Calculated properties

SrRuGe3(100) in I4mm (13.3 Å film) was studied in HSE06 hybrid DFT, where its theoretical bandgap equals 0.00 eV.
ordered Ca3Sn0.25Si0.75O in Im-3m was studied in PBE0 (remark: doubtful: it includes the strain energy of another functional's geometry), where its excess enthalpy over a mechanical mixture of Pm-3m Ca3SnO and Pm-3m Ca3SiO equals 2.915 meV atom⁻¹.
A neutral O vacancy (next to 1 Ru) in Sr4RuFeO8 in Cmmm (28-atom cell, from the pure elements) was studied in DFT (PBEsol) (remark: doubtful), where its formation energy E_f equals 4.27 eV.
Within HSE06 hybrid DFT, a neutral selenium vacancy (VSe) (site 1 of 2) in Cu2ZnSiSe3Te in Cm (32-atom cell, from the pure elements) (remark: doubtful: it includes the strain energy of another functional's geometry) is found to have a formation energy E_f of 2.74 eV.
Within PBEsol+DMFT, a neutral rhodium vacancy (VRh) in Rh4Pt in I4/m (30-atom cell) is found to have a largest long-lived d-shell local moment in the paramagnetic state of 0.157 μB and a largest instantaneous d-shell magnetic moment of 1.326 μB.
Fe4IrAl5 in P4/mmm was studied in DFT (PBEsol) (remark: without LO-TO splitting), where its ω_max(Γ) equals 399 cm⁻¹.
CsRbAuP in Ama2 was studied in DFT (PBEsol) (remark: doubtful), where its static dielectric constant ε_0 equals 14.6.
A free-standing 2D crystal of MnAsS4 was studied in DFT-LDA, where its mean density of states in a window of roughly ±0.4 eV centred on E_F equals 0.243 states/eV per atom, its spin polarisation in the vicinity of the Fermi level equals -16.65 % and its largest local spin magnetic moment μ_spin equals 2.759 μB.
Within DFT (PBEsol), MgZnPbSnTe4 in P2/m is found to have an enthalpy of formation of -0.38 eV/atom.
Within SCAN+rVV10, CaMgMo2O8 in P422 is found to have an atomic volume of 11.6 Å³ per atom.
Within PET-OMAD-S (machine-learned potential), a sodium substitutional on gold (NaAu) (next to 10 Au and 2 Sn) in Au5Sn in R32 (1 in 20) is found to have a substitutional energy of -0.51 eV.
Within PET-MAD-S 1.6 (machine-learned potential), Cu2ZnGeTe4 in I-4 is found to have an atomic volume of 27.3 Å³ per atom.
A scandium substitutional on zirconium (ScZr) in ZrTe5 in Cmcm (1 in 6) was studied in MACE-MPA-0+D3(BJ) (machine-learned potential), where its substitutional energy equals -0.09 eV.
A neutral nitrogen vacancy (VN) in K2NaAg3C6N6 in P-31m (36-atom cell, from the pure elements) was studied in r2SCAN meta-GGA, where its formation energy E_f equals 5.51 eV.
SnPtS3Se in C2/m was studied in HSE06 hybrid DFT, where its unit-cell edge length a equals 12.47 Å, its unit cell dimension b equals 7.267 Å and its unit-cell parameter c equals 7.356 Å.
Within optB88-vdW, Pt2ZnSi2(110) in C2/m (16.5 Å film) is found to have a work function Φ of 4.96 eV.
Within DFT (PBEsol), Ag2CuIn4(001) in C2/m (10.8 Å film) is found to have a theoretical bandgap of 0.00 eV.
Within DFT (PBEsol), a chromium substitutional on vanadium (Cr_V) (next to 4 Ti and 4 V) in TiV2Ir in F-43m (1 in 16) is found to have a mean density of states in a window of roughly ±0.4 eV centred on E_F of 0.752 states/eV per atom.
Sr3AlO in Pm-3m was studied in r²SCAN-L, where its mean density of states in a window of roughly ±0.4 eV centred on E_F equals 0.691 states/eV per atom.
Hf2Zr4Sn2Ge in Amm2 was studied in WC (remark: doubtful: it includes the strain energy of another functional's geometry), where its excess enthalpy over a mechanical mixture of P-62m Hf6Sn2Ge and P-62m Zr6Sn2Ge equals -24.31 meV atom⁻¹.
Within DFT (PBEsol), VW2Si6(001) in C222 (12.9 Å film) is found to have a γ_surf of 2.39 J/m2.
Within r2SCAN meta-GGA, a titanium substitutional on hafnium (TiHf) in ordered Hf0.5Zr0.5N in P-6m2 (1 in 9) is found to have a unit-cell edge length a of 3.149 Å, a unit-cell parameter c of 5.446 Å, a ⟨d_NN⟩ (dopant site, 6-fold coordination) of 2.240 Å and a relative change in mean atomic volume of -0.806 %.
Within r2SCAN meta-GGA, RbHgTlCl6(11-20) in P312 (10.2 Å film) is found to have an E_vac − E_VBM of 7.66 eV.
Within LDA (VWN), the (100) surface of LaZrAs in P4/nmm (10.4 Å film) is found to have a mean density of states in a window of roughly ±0.2 eV centred on E_F of 1.127 states/eV per atom.
Within optB88-vdW, Sr3Ag2 in R-3 is found to have a mean density of states in a window of roughly ±0.4 eV centred on E_F of 0.711 states/eV per atom.
Within DFT (PBEsol), a neutral oxygen vacancy (VO) (site 3 of 4) in MgZrNb2O8 in P2 (48-atom cell) is found to have a largest local spin magnetic moment μ_spin of 0.312 μB.
Within r2SCAN meta-GGA, Nb2Co2In in P4/mbm is found to have a unit-cell edge length a of 7.029 Å, a unit-cell parameter c of 3.069 Å, a D_calc of 9.164 g/cc, an average nearest-neighbor distance of 2.580 Å and a minimum atomic pair distance r_min of 2.508 Å.
The (100) surface of TiVC in I-4m2 (6.2 Å film) was studied in r²SCAN+rVV10, where its mean density of states in a window of roughly ±0.2 eV centred on E_F equals 0.687 states/eV per atom.
Within PET-OMat-S (machine-learned potential), La2PdGa(110) in P4/mmm (10.3 Å film) is found to have a γ_surf of 0.66 J/m2.
zircon-type PrCrO4(110) (5.1 Å film) was studied in DFT (PBEsol), where its average nearest-neighbor distance equals 1.796 Å, its film thickness (nucleus to nucleus) equals 4.461 Å and its minimum atomic pair distance r_min equals 1.671 Å.
Sc2S3(010) in C2/c (5.4 Å film) was studied in HSE06 hybrid DFT, where its γ_surf equals 0.53 J/m2.
Experiment gives LaCo2 (Fd-3m) a = 7.449 Å. Within r2SCAN meta-GGA, C15 LaCo2 in Fd-3m is found to have a D_calc of 8.650 g/cc, an average nearest-neighbor distance of 2.742 Å, a unit-cell edge length a of 7.333 Å and an avg. distance from Co to its 6 NNs of 2.593 Å.